Simulation summary

r2SCANh run on orthorhombic KNaHg₂Sb₂Te₆ [Pmn2₁] finished: computed E_g^dir = 1.68 eV, mass density = 5.32 g cm⁻³, energy relative to competing phases = 17 meV atom⁻¹
HSE06 run on Pr2O2Se [P-3m1] (remark: 4f levels left out) finished: computed E_g^dir = 3.71 eV
HSE06 run on rhombohedral K₂NaNi₃H₉ [R3̄m] finished: computed E_g^dir = 2.76 eV
HSE06 run on tetragonal LiSiC₂ [I4₁/amd] finished: computed E_g^dir = 1.18 eV
HSE06 run on Rb2KCd7TlIn3Sb13 [Cm] finished: computed E_g^dir = 0.86 eV
HSE06 run on cubic Ge₁₀Se₃ [Im3̄] finished: computed E_g^dir = 1.12 eV, computed band gap including spin-orbit coupling = 0.95 eV
r²SCAN run on tetragonal Sr₄LaBiTe₄ [I4/m] finished: computed E_g^dir = 1.12 eV
HSE06 run on orthorhombic ordered SnSe₀.₂S₀.₈ [Cmc2₁] finished: computed E_g^dir = 1.75 eV; vs expt.: SnSe0.2S0.8 (alloy, orthorhombic, Pnma): smallest direct gap = 1.2 eV (film, UV-Vis transmission)
r2SCAN+U run on rhombohedral LiCuO₂ [R3̄m] finished: computed E_g^dir = 1.46 eV
HSE06 run on 2H-WTe₂ finished: computed E_g^dir = 1.44 eV
HSE06 run on tetragonal GaGe₆Sb [I4̄2m] finished: computed E_g^dir = 0.36 eV
HSE06 run on hexagonal KNbTe₂ [P6₃/mmc] finished: computed E_g^dir = 0.92 eV